r2SCAN meta-GGA gives PtNiGeSi (No. 25) (at 2.5 GPa) a DOS within ~0.2 eV of E_F of 0.220 states/eV per atom and a mean Fermi velocity ⟨v_F⟩ of 6.595 10⁵ m/s.
r2SCAN meta-GGA gives NbIr5 (No. 65) a DOS within ~0.2 eV of E_F of 0.567 states/eV per atom.
Stillinger-Weber (force field) predicts that CdHgS2 (No. 160) (at 1.5 GPa) (remark: without LO-TO splitting) has a highest Γ-point phonon frequency of 382 cm^-1.
HSE06 hybrid DFT predicts that TaIrTiAl (F-43m) (remark: not the ground state) has a magnetic moment of 0.75 Bohr magnetons per atom.
DFT (PBEsol) predicts that LiZn2AlO4 (No. 121) has a θ_D^el of 495.5 K.
HSE06 hybrid DFT gives V6C3N (No. 146) (same cell size and shape as Ta6C3N) a calculated energy band gap of 0.00 eV.
r²SCAN+D3(BJ) gives HfSnTe4 (C2/m) an avg. NN distance at the Te site (3 neighbors) of 2.927 Å.
HSE06 hybrid DFT predicts that CsKS (No. 131) has a lowest ω_opt(Γ) (< 0 if imaginary) of 40.54 cm^-1.
HSE06 hybrid DFT predicts that Ga2At3 (I41/amd) (-0.75% biaxial strain in the (110) plane) has a strain-induced change in total energy of 0.363 meV atom⁻¹ and an average in-plane stress (σ_xx + σ_yy)/2 (tensile > 0) of -0.205 GPa.
HSE06 hybrid DFT predicts that Co2NbV (P4/mmm) has a cell volume per atom of 12.5 Å³ per atom.
WC gives double perovskite strontium aluminum niobate a heat of formation of -3.11 eV/atom.
HLE17 predicts that NaSnP (No. 160) has a calculated energy band gap of 1.06 eV. As measured, NaSnP (P63mc) has an optical gap of 0.95 eV (from a Tauc plot for an indirect gap, at an unstated temperature, by diffuse reflectance).
r2SCAN meta-GGA gives In2SnGeSe4 (P2/m) a lowest ω_opt(Γ) (< 0 if imaginary) of 14.69 cm^-1.
r2SCAN meta-GGA gives TiWRuAl3 (Amm2) a cell volume per atom of 14.8 Å³ per atom.
HSE06 hybrid DFT predicts that Nb2PtAl3 (Cmmm) (remark: without LO-TO splitting) has a highest Γ-point phonon frequency of 344 cm^-1.
RPA@r²SCAN predicts that NaLiS (P4/nmm) has a heat of formation of -1.50 eV/atom.
PET-OMAD-S (machine-learned potential) gives ScInS2 (No. 160) a heat of formation of -1.35 eV/atom.
MN12-SX gives Cs2PtF4Cl2 (No. 139) (ε = +2% along [001], all other strain components zero) a calculated energy band gap of 3.88 eV.
PET-OMat-S (machine-learned potential) predicts that MgRuIrSn (No. 216) has a cell volume per atom of 15.9 Å³ per atom.
CHGNet 0.3.0 (machine-learned potential) gives Mg2EuAs2 (No. 164) (biaxially strained by -1% in the (0001) plane) a strain-induced change in total energy of 1.163 meV atom⁻¹ and an average in-plane stress (σ_xx + σ_yy)/2 (tensile > 0) of -0.737 GPa.
optB88-vdW predicts that ZrTa2Ru3 (No. 123) (remark: doubtful: it includes the strain energy of another functional's geometry) has a heat of formation of -0.42 eV/atom.
r2SCAN meta-GGA predicts that Li2CdSiTe4 (I-42m) has a heat of formation of -0.63 eV/atom.
r2SCAN meta-GGA predicts that Au2In2BiSb (No. 115) (biaxially strained by +2% in the (001) plane) has an a-axis lattice constant of 4.874 Å, a c-axis lattice parameter of 6.613 Å, a mass density of 10.09 g/cc, an average nearest-neighbour interatomic distance of 2.919 Å, a minimum first-shell distance around Sb of 3.034 Å and a maximum first-shell bond length around antimony of 3.447 Å.
r2SCAN meta-GGA gives ZnLaSn (No. 129) (same cell size and shape as MgLaSn) a phonon-limited basal-plane resistivity at room temperature of 126.2 μΩ-cm, a phonon-limited resistivity along the c axis at room temperature of 329.1 μΩ-cm, a λ of 1.352 and a mean free path of electrons at room temperature of 1.503 nm.
LAK gives Pb4CdS3Se2 (No. 160) (remark: doubtful) an effective mass of electrons of 0.28 mₑ.
PET-MAD-S 1.6 (machine-learned potential) predicts that Ga2Al5P4As3 (No. 160) has a Hill-averaged shear modulus G_H of 44.33 GPa, a VRH Young's modulus of 110.8 GPa, an elastic constant C11 of 140.8 GPa, an elastic constant C12 of 44.46 GPa, an elastic constant C13 of 35.22 GPa and an elastic constant C33 of 152.1 GPa.
PET-MAD-S 1.6 (machine-learned potential) gives discandium carbide (Sc2C) (No. 227) a cell volume per atom of 17.4 Å³ per atom.
DFT-LDA predicts that In4AsP3 (No. 221) (ε_[110] = +2%, uniaxial) has a DOS within ~0.2 eV of E_F of 0.582 states/eV per atom.
HSE06 hybrid DFT gives Mg2Hf3Cu (P4/mmm) a calculated energy band gap of 0.00 eV.
r²SCAN-L predicts that BaSrMg2Ge2 (No. 99) has a DOS within ~0.4 eV of E_F of 0.113 states/eV per atom.
HSE06 hybrid DFT gives K4OBrI (No. 107) a calculated energy band gap of 2.34 eV.
MACE-MPA-0 (machine-learned potential) gives Pd4AuIn (P-1) a cell volume per atom of 16.5 Å³ per atom.